Calculated properties

Q: What does DFT-r2SCAN give for Cs2PbHgF6 (space group Fm-3m)?
A: The G is 17 GPa and the Young modulus is 45 GPa.

Q: What does HSE06 with spin-orbit coupling give for AgBiTe2 (space group R-3m)?
A: The difference between the minimum direct gap and the fundamental gap (HSE06+SOC) is 0.39 eV.

As measured, BaAg2GeSe4 (I222) has a density of 5.687 g/cm³ (orthorhombic, calculated from X-ray cell).
Q: What does r2SCAN+rVV10 give for BaAg2GeSe4 (space group I222)?
A: The calculated density is 5.84 g cm⁻³, the E_hull (compound itself excluded from the hull) is -19 meV per atom and the E_coh per atom is 3.77 eV atom⁻¹.

As measured, Li2CN2 (I4/mmm) has a volume of 11.78 Å³/atom (diffraction).
Q: What does r2SCAN+rVV10 give for Li2CN2 (space group I4/mmm)?
A: The volume per atom is 11.5 A^3/atom.

Task: estimate the r2SCAN+rVV10 result for Cu2S5 (space group P21).
Answer: volume per atom 20.2 A^3/atom

Task: estimate the r2SCAN+U result for Na4NiOF4 (space group R-3m).
Answer: calculated density 3.51 g cm⁻³ and E_hull (compound itself excluded from the hull) 81 meV per atom

Q: What does LAK give for KBeP (space group P-6m2)?
A: The theoretical energy band gap is 1.69 eV.

Task: estimate the r2SCAN+rVV10 result for Tl2CN2 (space group P-3m1).
Answer: calculated density 7.25 g cm⁻³ and E_coh per atom 4.31 eV atom⁻¹

Q: What does DFT-r2SCAN give for SrMnIrO6 (space group P-31c)?
A: The volume per atom is 13.3 A^3/atom.

Task: estimate the r2SCAN with independent particles and HSE06's gap result for Cs2InAlH6 (space group C2/m) (gap: HSE06, wavelength: 589, thickness: 500).
Answer: ion-clamped dielectric constant within the independent-particle approximation (IPA) 3.97

Q: What does r2SCAN+rVV10 give for ThHBr (space group R-3m)?
A: The volume per atom is 21.5 A^3/atom.

Q: What does DFT-PBE give for Ti6BiSb (space group R-3)?
A: The formation energy per atom is -0.25 eV atom⁻¹.

Q: What does DFT-r2SCAN give for Ti2CrC3 (space group Immm)?
A: The net magnetic moment μ is 0.00 Bohr magnetons per atom.

Task: estimate the r2SCAN with spin-orbit coupling result for Cs2CdSn (space group Cmcm).
Answer: r2SCAN spin splitting at the valence band maximum 0.000 meV, α_R (VBM, r2SCAN) 0.00 eV Å, conduction-band-edge spin splitting calculated with r²SCAN 0.000 meV, Rashba parameter at the conduction band minimum (r2SCAN) 0.00 eV Å and valley splitting at the valence band maximum (r2SCAN) 0.000 meV

Q: What does DFT-PBE give for Nb7B6C3 (space group Cmmm)?
A: The net magnetic moment μ is 0.00 Bohr magnetons per atom.

Task: estimate the DFT-PBE result for NaGdO2 (space group I41/amd).
Answer: G 51 GPa and Young modulus 130 GPa

Q: What does DFT-r2SCAN give for monoclinic Cu2SiS3 (space group Cc)?
A: The volume per atom is 17.4 A^3/atom.

Task: estimate the DFT-r2SCAN result for AgZnVO4 (space group Pc).
Answer: volume per atom 15.1 A^3/atom

Task: estimate the DFT-r2SCAN result for Cu2N2ICl (space group Pmn21).
Answer: high-frequency dielectric constant ε_∞ (r2SCAN) 4.02

Q: What does DFT-HSE06 give for Y2O2BrCl (space group P4mm)?
A: The theoretical direct band gap is 6.03 eV.

Q: What does DFT-r2SCAN give for Ca3Ru6Ga2Ge4 (space group I4/mmm)?
A: The volume per atom is 18.1 A^3/atom.

Q: What does r2SCAN+D4 give for NH4Se2Cl3 (space group P-1)?
A: The formation energy per atom is -0.51 eV atom⁻¹.

Q: What does DFT-r2SCAN give for YAuZn (space group Imm2)?
A: The compression modulus is 87 GPa.

Task: estimate the DFT-r2SCAN result for LiTlPdF6 (space group R-3).
Answer: theoretical energy band gap 1.70 eV

Q: What does the learned potential PET-MAD (on structures that it relaxed and DFT didn't) give for LiMgRhCl6 (space group P2/c) (ion: Li, by: vacancy)?
A: The activation energy for Li vacancy hopping (machine-learned force field) is 0.33 eV.

Task: estimate the r2SCAN+rVV10 result for Cs6RbTlO4 (space group P3m1).
Answer: calculated density 5.16 g cm⁻³ and E_coh per atom 2.77 eV atom⁻¹

Task: estimate the r2SCAN+rVV10 result for Pb3TiO5 (space group P1).
Answer: net magnetic moment μ 0.00 Bohr magnetons per atom

Q: What does DFT-PBE give for TbCoSi2 (space group Cmcm) (remark: 4f moments left out)?
A: The net magnetic moment μ is 0.00 Bohr magnetons per atom.

Q: What does DFT-PBE give for Tm2MgS4 (space group Fd-3m)?
A: The formation energy per atom is -1.92 eV atom⁻¹.

Task: estimate the DFT-r2SCAN result for Th2MnSi5 (space group Amm2).
Answer: volume per atom 18.4 A^3/atom

Q: What does DFT-PBE give for ScIn (space group Pm-3m)?
A: The volume per atom is 22.6 A^3/atom.

Q: What does DFT-r2SCAN give for ZrTi8 (space group P6/mmm)?
A: The calculated density is 4.92 g cm⁻³, the E_hull (compound itself excluded from the hull) is 19 meV per atom, the E_coh per atom is 4.78 eV atom⁻¹ and the DOS(E_F) is 0.78 per eV per atom.